First-principles data

We ran PBE0 on cubic AgI [#216] and found that its cell volume per atom is 36 Å³/atom. In the lab, it shows a volume of 34.31 Å³/atom (diffraction).